[DFT (LDA)] titanium monoaluminide (001) surface (space group C2/m, no. 12), 17.3 Å film: work function = 3.90 eV
[DFT-PBE] Ca4Sb2Se (11-20) surface (space group P-6m2, no. 187), 12.4 Å film: ionization potential = 3.62 eV
[LAK] B2NP (11-20) surface (space group R3m, no. 160), 4.4 Å film: calculated band gap = 0.00 eV
[DFT-PBEsol] Sn2Si2S2TeSe5, freestanding sheet: formation energy = -0.30 eV/atom
[PBE+D3(BJ)] Al3CuAg (11-20) surface (space group P3m1, no. 156), 4.2 Å film: surface energy = 1.22 J/m2
[PBE+D4] GaAlO3 (11-20) surface (space group R3c, no. 161), 7.3 Å film: calculated band gap = 2.41 eV [measured: GaAlO3 (alloy, R-3c): band gap 6.45 eV (film, XPS energy-loss onset)]
[r²SCAN+rVV10] NiFeMn (110) surface (space group I4mm, no. 107), 6.9 Å film (remark: not the ground state): magnetic moment = 2.45 μB/atom
[r²SCAN+D4] Al3GaSb3Bi (space group Pmm2), neutral Sb-on-Bi antisite, 32-atom cell, from the pure elements (remark: doubtful: it includes the strain energy of another functional's geometry): formation energy = -0.59 eV
[DFT-PBEsol] CrTi7CN3 (space group C2, no. 5): density of states within about 0.4 eV of the Fermi level = 0.542 states/eV per atom, energy of mixing from Ti8CN3 and Cr8CN3 in the C222 structure = 7.826 meV/atom
[HSE06@PBE] wurtzite germanium carbide (10-10) surface (space group P63mc, no. 186), 5.6 Å film, hydrogen-capped: calculated band gap = 3.95 eV
[PET-OMat-S+D3(BJ) (machine-learned potential)] ilmenite sodium metaantimonate, neutral Vac(Sb), 40-atom cell, from the pure elements: formation energy = 12.96 eV
[DFT (r2SCAN)] molybdenum(IV) selenide, Fe(Mo) in a sheet, 25% Fe: net spin moment of the cell = 2 μB, largest spin moment on one atom = 2.601 μB
[DFT-PBEsol] FeCoB (space group Fmmm), (110) surface, 7.1 Å film: work function = 4.57 eV
[DFT (r2SCAN)] CdZn2Mg3Te6 (10-10) surface (space group P31m, no. 157), 6.7 Å film: mean distance to the nearest neighbour = 2.658 Å, distance between the film's outermost nuclei = 4.969 Å, shortest distance between two atoms = 2.568 Å
[DFT (r2SCAN)] Cu2Ni, film with its surfaces parallel to the (010) planes, about 11 Å thick, with Al for the outermost Cu: work function = 4.67 eV
[DFT-PBE] NbHf5C6 (space group C2/m, no. 12): mean distance from Hf to its 6 nearest neighbours = 2.313 Å
[DFT-PBE] bismuth oxyselenide (101) surface (space group I4/mmm, no. 139), 7.4 Å film (remark: doubtful: it includes the strain energy of another functional's geometry): surface energy = 0.53 J/m2
[DFT-PBEsol] TiZrHfN3 (space group I4mm, no. 107), neutral Vac(Hf), 30-atom cell: mean outward shift of the defect site's first shell of neighbours = 0.100 Å, largest shift of a host atom = 0.162 Å
[DFT-PBE] Zn3SSeTe (11-20) surface (space group P3m1, no. 156), 6.1 Å film: mean distance to the nearest neighbour = 2.402 Å, distance between the film's outermost nuclei = 4.811 Å, shortest distance between two atoms = 2.282 Å
[DFT-PBE] ZrHfAg4Ba2O8 (space group P-1, no. 2): volume = 18.7 Å³/atom
[DFT-PBE] HfNF (001) surface (space group P-1, no. 2), 15.9 Å film: mean distance to the nearest neighbour = 2.096 Å, distance between the film's outermost nuclei = 14.89 Å, shortest distance between two atoms = 1.964 Å
[MACE-MPA-0+D3(BJ) (machine-learned potential)] Ca2K5P3 (space group I4/mmm, no. 139): formation energy = -0.56 eV/atom
[DFT-PBEsol] ordered Mg0.5Zn0.5Cl2 (space group P-4m2, no. 115), Li(Mg), 1 in 4 (remark: doubtful: it includes the strain energy of another functional's geometry): substitution energy = 2.41 eV
[MACE-MPA-0 (machine-learned potential)] ordered Al0.25In0.75Sb (space group P-43m, no. 215): volume = 34.4 Å³/atom